Within HSE06@PBE, SnGeSSe (Pmc21) (-1% biaxial strain in the (001) plane) is found to have a calculated E_gap of 0.83 eV.
Within r2SCAN, Hf2CoCu (P4/mmm) (with the lattice vectors of Ti2CoCu) is found to have a calculated E_gap of 0.00 eV.
Within GFN1-xTB (tight binding), HfSi3C4 (P3m1) (under 10 GPa) is found to have a calculated E_gap of 0.99 eV.
A sheet of ReSTe was studied in PBEsol, where its calculated E_gap equals 0.00 eV.
Within PBE0, Cd4Se3Te (Pmm2) is found to have a calculated E_gap of 1.78 eV.
Within PBE, WSSe (P3m1) (uniaxially strained by +1.5% along [11-20]) is found to have a calculated E_gap of 0.69 eV. When WSSe (P3m1) is measured, the optical gap is 1.89 eV (film, 1 layer, 4 K, reflectance contrast and photoluminescence).
Within PBE, W2IrCu (Pmm2) is found to have a calculated E_gap of 0.00 eV.
WCr3O12 (Pm) was studied in vdW-DF, where its calculated E_gap equals 1.12 eV.
LiTiAg2 (Fm-3m) (with the lattice vectors of LiTiPt2) was studied in PBE, where its calculated E_gap equals 0.00 eV.
Within B3LYP, LuScSi2O7 (C2) (under biaxial strain of +1.6% in the (010) plane) is found to have a calculated E_gap of 6.93 eV.
InGaAs2 (P3m1) (under 4 GPa) was studied in vdW-DF-C09, where its calculated E_gap equals 0.00 eV. In the lab, Ga0.5In0.5As (alloy, F-43m) at ambient pressure shows a band gap of 0.81 eV.
A sheet of H2FeO2 was studied in HSE06, where its calculated E_gap equals 1.44 eV.
Within PBEsol, NaYSe2 (R-3m) is found to have a calculated E_gap of 1.72 eV.
GeSiC2 (P-4m2) was studied in GW (G₀W₀@LDA), where its calculated E_gap equals 2.36 eV.
MgZn3O4 (P3m1) (under biaxial strain of +1.6% in the (0001) plane) was studied in GW (G₀W₀@PBEsol), where its calculated E_gap equals 2.53 eV. In the lab, MgZn3O4 (alloy, P63mc) shows a band gap of 3.83 eV (film, optical absorption).
NiGaZn2 (P4/mmm) (+1.5% biaxial strain in the (001) plane, other dimensions held) was studied in PBE, where its calculated E_gap equals 0.00 eV.